cubic ZnTiF6 (space group Fm-3m), at 12 GPa by LC-ωPBE => theoretical minimum vertical band gap 12.09 eV
In2Ge2O7 (space group P43212), on the lattice of Y2Ge2O7 by DSH => theoretical minimum vertical band gap 4.301 eV [measured: unstrained In2Ge2O7 (C2/m): band gap 4.43 eV]
monoclinic C2H6Zn (space group P2_1/c), at 2 GPa by HSE06+D3 => theoretical minimum vertical band gap 5.683 eV
rock-salt YN (space group Fm-3m), (111) plane strained biaxially by -1% by evGW0@r2SCAN => theoretical minimum vertical band gap 1.274 eV [measured: unstrained YN (Fm-3m): smallest direct gap 1.45 eV (powder, optical absorption edge)]
tetragonal Zn3Se2Te (space group I-4m2), +3% uniaxial strain parallel to [100] by LAK => theoretical minimum vertical band gap 1.608 eV
γ-InSe, under uniaxial strain of +2% in the [1-100] direction, other dimensions fixed by r2SCAN+D3(BJ) => theoretical minimum vertical band gap 0.664 eV [measured: unstrained InSe (rhombohedral, R3m): smallest direct gap 1.35 eV]
trigonal NiPbTeO6 (space group P312) by PBEsol => theoretical minimum vertical band gap 0.995 eV
rhombohedral Be4Hg3S6Se (space group R3m) by PBEsol => theoretical minimum vertical band gap 0.331 eV
C5Cl3MnO5Sn (space group P21/c), +2% biaxial strain in the (001) plane by HSE06 => theoretical minimum vertical band gap 4.679 eV, direction-averaged hole mass m_h (harmonic mean) 6.136 m_0
GeSi13 (space group Cm), at 1.5 GPa by HSE06@PBE => theoretical minimum vertical band gap 1.283 eV
orthorhombic Ba2SrSn3O9 (space group Cmmm) by PBEsol => theoretical minimum vertical band gap 1.224 eV
monoclinic CaSb4 (space group P2_1/c) by HSEsol => theoretical minimum vertical band gap 0.986 eV